Formula; Symmetry; Case; Functional; Remark; Result; expt.
wolframite-type MgWO4; P2/c; +0.8% biaxial strain in the (100) plane; DFT (PBEsol); -; "lowest optical-branch frequency at the BZ center (negative for an imaginary mode) 98.48 1/cm; average electronic part of the relative permittivity 4.429; mean long-wavelength refractive index 2.105"; unstrained MgWO4 (P2/c): refractive index 2.0478 (at 633 nm, middle principal value, prism coupler)
LiAuCuIn; No. 216; -; DFT (PBEsol); -; "near-Fermi-level density of states (DOS, window half-width ≈ 0.2 eV) 0.258 states/eV per atom; Fermi-surface average of vF 12.33 10⁵ m/s"; -
lonsdaleite (C); -; +1.6% biaxial strain in the (0001) plane; SevenNet-0 (machine-learned potential); -; V/N 6 Å³ per atom; unstrained C (P63/mmc): volume 5.66 Å³/atom (diffraction)
zinc-blende CdTe; F-43m; -; Stillinger-Weber (force field); without LO-TO splitting; ω_max(Γ) 170 1/cm; highest zone-centre phonon 141 cm⁻¹ (Raman scattering)
SrGeMoO6; No. 149; -1.5% biaxial strain in the (11-20) plane; DFT (PBE); -; calculated band gap Eg 1.9 eV; -
ZrCrN2; No. 164; on the lattice of ZrMoN2; HSEsol; -; maximum atom-resolved spin moment 2.436 μ_B; -
ZrHf2N4; Pm; -; DFT (PBE); -; formation energy from the elements -1.5 eV per atom; -
ordered PbS0.5Se0.5; -; freestanding sheet; DFT (PBE); doubtful; CBM effective mass 0.15 m0; -
In4Ga2P3As3; No. 8; -1.5% biaxial strain in the (001) plane; SCAN; -; directionally averaged hole effective mass (harmonic mean) 0.122 m0; -
AgLaTe2; No. 166; -; HSE06@PBE; -; calculated band gap Eg 1.9 eV; -
NaLiAs2Se4; No. 8; -; DFT (PBEsol); -; CBM effective mass 0.12 m0; -
beta-Y2Si2O7; -; -0.8% uniaxial strain along [001]; MACE-MPA-0 (machine-learned potential); -; "E_strained − E_unstrained 0.302 meV per atom; uniaxial stress σ (positive in tension) -0.898 GPa"; -
cubic PbTiO3; No. 221; started as Pm-3m; HSE06 hybrid DFT; -; calculated band gap Eg 2.6 eV; -
Li2IrFeO4; No. 166; at 6 GPa; DFT (PBE); doubtful: the run may have ended in a false, metastable or unconverged electronic or spin state; volumetric strain -4.232 %; -
AgPt3Au2; No. 5; +1.6% biaxial strain in the (001) plane, other dimensions held; optB88-vdW; -; near-Fermi-level density of states (DOS, window half-width ≈ 0.2 eV) 0.686 states/eV per atom; -
ScAl3N4; Cm; +2% biaxial strain in the (100) plane; PET-OMat-S (machine-learned potential); -; "E_strained − E_unstrained 8.762 meV per atom; mean in-plane stress σ∥ (positive = tensile) 5.783 GPa"; -